First-principles data

MgAg2TeSe4 (Imma), Imma ordering, 62% unlike pairs by WC => DOS near EF (about ±0.4 eV) 0.427 states/eV per atom
CaMgSn2O6 (Pmn2_1) by MACE-MPA-0 (machine-learned potential) => G_VRH 79.60 GPa, E_Hill 203.3 GPa, ν_VRH 0.277, longitudinal sound velocity vl (polycrystalline) 6.868 km s⁻¹, vt (polycrystal) 3.813 km s⁻¹, θD from the mean sound velocity 551.3 K
Na2LiRhH6 (P-3m1) by r2SCANh => volume per atom 11.4 Å³ per atom
TaCoSe5 (Cmcm), at the lattice parameters of TaCoTe5 by optB88-vdW (remark: doubtful: the cells may be in different spin or electronic states, so their differences needn't come from the stated change) => DOS near EF (about ±0.4 eV) 0.629 states/eV per atom
Hf5Ir4Pd (P4/mmm) by r2SCAN => crystallographic density Dx 16.93 g/cm3, average nearest-neighbor distance ⟨dNN⟩ 2.828 Å, cell length a 3.097 Å, unit cell dimension c 18.08 Å, avg. NN distance at the Hf site (12 neighbors) 2.925 Å
MnAu6Ag2 (C2/m) by r2SCAN => E_form -0.15 eV atom⁻¹
BaSrIrZn6 (P3m1) by PBEsol => volume per atom 19.8 Å³ per atom
YZn2SbO6 (R3) by r2SCAN => E_form -2.24 eV atom⁻¹
InAl2C (R-3m) by LDA (remark: doubtful: it includes the strain energy of another functional's geometry) => E_form 0.00 eV atom⁻¹
MgZnO2 (I-42d), -0.75% biaxial strain in the (001) plane by HSE06 => calculated electronic band gap 3.77 eV; vs lab value: MgZnO2 (alloy, P63mc): band gap = 4.5 eV (film)
NbW6Mo (P4/mmm) by PBEsol => DOS near EF (about ±0.2 eV) 0.391 states/eV per atom
AgCdAlTe3 (Cm), +1.6% biaxial strain parallel to (001) by HSE06 => cell length a 15.16 Å, b-axis length 4.524 Å, unit cell dimension c 6.378 Å, crystallographic density Dx 5.313 g/cm3, average nearest-neighbor distance ⟨dNN⟩ 2.688 Å, shortest center-to-vertex distance in the Cd coordination polyhedron 2.829 Å
AlGa5N5As (P3m1), pressurized to 6 GPa by r2SCAN (remark: doubtful: the k-mesh, or the interpolation on it, may be too coarse) => DOS near EF (about ±0.4 eV) 0.086 states/eV per atom
CaCo2As2 (I4/mmm), at the lattice parameters of YCo2As2 by HSE03 => DOS near EF (about ±0.2 eV) 0.305 states/eV per atom, spin polarization ratio near the Fermi energy 5.24 %, largest atomic spin magnetic moment 1.016 μ_B; vs lab value: unstrained CaCo2As2 (I4/mmm): ordered moment = 0.37 μB (for Co, 10 K, saturation magnetisation)
LaC2 (lanthanum dicarbide) (C2/m) by PET-OMat-S (machine-learned potential) => E_form -0.26 eV atom⁻¹; vs lab value: LaC2 (I4/mmm): formation enthalpy = -17 kcal/mol (298 K)
Nb6Fe7 (R-3m) by HISS => calculated electronic band gap 0.00 eV
ZrPd5Ga (P4/mmm) by r2SCAN => volume per atom 16.1 Å³ per atom
C4H8N2S4 (C2/m) by HSE06+D3(BJ) => calculated lowest direct band-gap energy E_dir 1.813 eV, harmonic mean of the directional hole effective masses 0.989 m₀
GeSi13 (Cm), uniaxial strain ε = -1.6% along [010] by r2SCAN => average electron effective mass 0.26 m₀
MgY2O4 (Cmce) by PBEsol (remark: doubtful) => harmonic mean of the directional hole effective masses 1.743 m₀
NaOsBr6 (R-3m), at 1 GPa by HSE06 => volume per atom 33.9 Å³ per atom
Bi4Ge3O12 (bismuth germanate) (I4/mmm), uniaxial strain ε = +4.5% along [110] by r2SCAN+D3(BJ) => cell length a 3.792 Å, unit cell dimension c 31.75 Å, crystallographic density Dx 9.068 g/cm3, average nearest-neighbor distance ⟨dNN⟩ 2.006 Å, shortest center-to-vertex distance in the O coordination polyhedron 1.742 Å, largest O–ligand distance in the first coordination shell 2.286 Å; vs lab value: unstrained Bi4Ge3O12 (I-43d): density = 7.13 g/cm³ (298 K)
YNi2B2 (Fddd), uniaxial ε_[001] = +2%, ε⊥ = 0 by HSE06 => calculated electronic band gap 0.00 eV
C4H12CuN2O4 (P2_1/c) by r2SCAN => average electron effective mass 4.98 m₀
TiNi2Al (Fm-3m), +1.6% biaxial strain parallel to (001) by r2SCAN => crystallographic density Dx 6.304 g/cm3, average nearest-neighbor distance ⟨dNN⟩ 2.544 Å, shortest center-to-vertex distance in the Al coordination polyhedron 2.544 Å, largest Al–ligand distance in the first coordination shell 2.544 Å, strain component in the direction normal to (001) -1.849 %; vs lab value: unstrained TiNi2Al (DO3, Fm-3m): density = 6.38 g/cm³
Bi6O8S (R-3) by SevenNet-l3i5 (machine-learned potential) => incompressibility 13 GPa
Fe3CoPtNi7 (Pmmm) by HSE06 => volume per atom 11.7 Å³ per atom
Li2SiO3 (lithium metasilicate) (Cmc2_1), uniaxial strain ε = +1.2% along [010] by PBEsol => lowest zone-center optical phonon frequency (negative if imaginary) 202.2 cm⁻¹, direction-averaged optical dielectric constant 2.718, static refractive index n(0) averaged over directions 1.649; vs lab value: unstrained Li2SiO3 (Cmc21): refractive index = 1.591 (at 589 nm, middle principal value)
La6C2BiSb (Fm-3m) by HSE03 => incompressibility 66 GPa
CsSiH (P21/m) by RPA@r2SCAN (remark: doubtful: it includes the strain energy of another functional's geometry) => E_form -0.14 eV atom⁻¹
Mg6Cd2Zn4Te3S9 (Pm) by r2SCAN => optical transition energy (median) 6.364 eV
Nb2Co2In (P4/mbm) by BEEF-vdW => DOS near EF (about ±0.2 eV) 0.773 states/eV per atom